DFT results

La6C2SnSb in Fm-3m was studied in HSE06 hybrid DFT (remark: without LO-TO splitting), where its highest Γ-point phonon frequency equals 369 cm-1.

Within PET-OMat-S (machine-learned potential), LaPdAl in Pnma is found to have a formation energy of -0.81 eV atom⁻¹.

Within PET-OMat-S (machine-learned potential), Y4Sb3Se in Pmm2 is found to have a lowest zone-centre optic mode frequency (negative when imaginary) of 59.60 cm-1.

SbP3N4 in Cm was studied in RPA@r²SCAN, where its formation energy equals 0.24 eV atom⁻¹.

Within rVV10, MnTaSe3 in P21/m (at 4 GPa) is found to have a magnetic moment per atom of 0.00 Bohr magnetons per atom.

Within HSE06+D3(BJ), LuSe5 in Cmcm (in the unit cell of ScSe5) is found to have an average DOS within approximately ±0.4 eV of the Fermi level of 0.225 states/eV per atom.

Within HSE12, SrBa3Ti4O12 in Amm2 is found to have a theoretical direct gap Eg,dir of 3.750 eV.

Within PBEsol+D3(BJ), Mg2SiGeP2As2 in C2 (ordering with C2 symmetry, 50% of pairs unlike) (remark: doubtful: it includes the strain energy of another functional's geometry) is found to have a formation energy of -0.25 eV atom⁻¹.

Within SevenNet-l3i5 (machine-learned potential), CsBrF2 in R-3m (remark: doubtful: it relaxed to a cell whose proportions differ from the given one's by over 8%) is found to have a lowest zone-centre optic mode frequency (negative when imaginary) of 35.40 cm-1.

Measurements on Ba2BiTaO6 (R-3) find a band gap of 3.2 eV (film, 40 nm, optical absorption). Within DFT (PBEsol), Ba2BiTaO6 in R-3 (-1.6% uniaxial strain along [11-20]) (remark: doubtful: the cells may differ in a second way, such as a distortion that only some of them made, so their differences needn't come from the stated change) is found to have a theoretical E_gap of 2.34 eV.

Within r²SCAN+D3(BJ), C6H4F4Br2P2 in P-1 is found to have a formation energy of -0.46 eV atom⁻¹.

Ga8TeSe4S3 in P3m1 (-0.8% biaxial strain in the (0001) plane) was studied in PET-OMAD-S+D3(BJ) (machine-learned potential), where its ΔE vs. the undeformed cell equals 1.088 meV per atom and its half-trace of the in-plane stress tensor (compression negative) equals -0.997 GPa.

Be2CdTe3 in I4/mmm was studied in HSE06 hybrid DFT, where its average DOS within approximately ±0.2 eV of the Fermi level equals 0.259 states/eV per atom.

Within DFT (PBEsol), PuGa2 in P6/mmm (remark: without LO-TO splitting) is found to have a highest Γ-point phonon frequency of 216 cm-1.

Within DFT (PBEsol), AgCu2Al4 in R-3m is found to have an atomic volume of 14.8 Å3/atom.

Within DFT (PBEsol), V6WRu in P4/mmm is found to have an average DOS within approximately ±0.2 eV of the Fermi level of 0.955 states/eV per atom.

Within r2SCAN meta-GGA, In5GaAs4Sb2 in P3m1 is found to have an atomic volume of 29.7 Å3/atom.

Within DFT (PBEsol), AgCu2S2O10 in C2/m (at 5 GPa) (remark: doubtful: a label or description may not fit the structure that was computed) is found to have an atomic volume of 11.0 Å3/atom.

LaYMn2Al6 in Fm-3m was studied in MACE-MPA-0 (machine-learned potential), where its bulk modulus B equals 91 GPa.

When unstrained FeCoPtNi (alloy, Fm-3m) is measured, the saturation moment per atom is 1.452 μB (50 K, isothermal magnetization). Within DFT (PBEsol), FeCoPtNi in Pmmm (+1.5% strain applied along the [010] axis) is found to have a magnetic moment per atom of 1.39 Bohr magnetons per atom.

Within PET-OMat-S (machine-learned potential), PdCu2Cd2 in R-3m is found to have an atomic volume of 16.2 Å3/atom.

Hf2CN4 in P-3m1 (ε_biax = +2% in the (0001) plane) was studied in HSE06 hybrid DFT (remark: doubtful), where its ΔE vs. the undeformed cell equals 9.539 meV per atom.

Measurements on CuScO2 (R-3m) find an optical gap of 3.88 eV (3-layer polytype, powder, UV-vis absorption spectra). delafossite copper scandium oxide in R-3m was studied in evGW@r²SCAN, where its theoretical direct gap Eg,dir equals 4.231 eV.

Within MS-B86bl, Pt2Ni3CoAl6 in Amm2 is found to have a magnetic moment per atom of 0.09 Bohr magnetons per atom.